Computed values

| Crystal | Space group | Method | Calculated direct band gap [eV] | experimental value |
|---|---|---|---|---|
| Eu3In2P4 | Pnnm | HSE | 0.51 | band gap = 0.45 eV (orthorhombic, 298 K) |
| CuN₃ (cuprous azide) | I4₁/a | optB88-vdW | 1.26 | band gap = 4.17 eV |
| K2EuSiSe5 | P21/c | HSEsol | 2.13 | band gap = 2.0 eV (monoclinic) |
| Cs₃Sb₂Br₉ (caesium antimony bromide) | P3̄m1 | vdW-DF3-opt2 | 1.77 | optical gap = 2.3 eV (powder) |